## ErSeI (space group Pmmn, No. 59)
DFT-HSE06 results
remark: 4f levels left out
theoretical band gap: 2.94 eV

## KAuO2 (potassium aurate) (space group Pmmm, No. 47)
r²SCAN+rVV10 results
mean atomic volume: 15.4 Å3/atom
measured: volume 15.75 Å³/atom (diffraction)

## MgZn2-type Mg2Eu, H at an interstitial site (H_i)
DFT-r2SCAN results
H–host binding energy for a single guest atom: 0.39 eV
relaxation volume of one H interstitial: 1.3 Å³
net cell magnetic moment change ΔM for one added H atom: 0.26 μB

## CdTe, doped with 10^17 cm⁻³ P and 10^17.5 cm⁻³ S, grown at 900 °C with anion share 0.1
VASP (PBEsol with hybrid band edges) results
log10 of the p-type carrier density in 1/cm³: 16.79
compensating charge density (log10 of the value in cm⁻³): 16.56
dopant chemical potential relative to saturation: -0.757 eV